First-principles data

When W0.5Mo0.5Se2 (monolayer, P63/mmc) is measured, the optical gap is 1.57 eV (monolayer, 300 K, photoluminescence).
Task: estimate the HSE06@PBE result for trigonal ordered W0.5Mo0.5Se2 [P-3m1] (-1.5% biaxial strain in the (0001) plane).
Answer: theoretical band gap 1.4 eV